Simulation summary

Crystal	Symmetry	System	Functional	Magnetic moment [μB/atom]	experimental value
HfNb2TiO8	Pmm2	-	DFT-PBEsol	0.0	-
ScSb2FeO6	R3m	-	DFT-PBEsol	0.5	-
ZnMn2O4	Imma	-0.5% biaxial strain in the (001) plane	DFT-PBE	0.3	-
GdGa2AlO6	R3	+0.75% uniaxial deformation along [0001]	DFT-PBEsol	0.7	-
AgMn4O8	R-3m	+0.8% uniaxial deformation along [11-20]	DFT-PBEsol	0.8	-
MnTe	P6_3/mmc	+2% biaxial strain in (0001), no Poisson relaxation	WC	0.0	-
RbNa2NiF5	P4/mbm	-	DFT-r2SCAN	0.2	-
EuZn2Ge2	I4/mmm	on the lattice of EuNi2Ge2	DFT-PBE	1.4	unstrained EuZn2Ge2 (I4/mmm): saturation moment per atom = 1.32 μB (powder, in a saturating field, 2 K, magnetization at 5.5 T)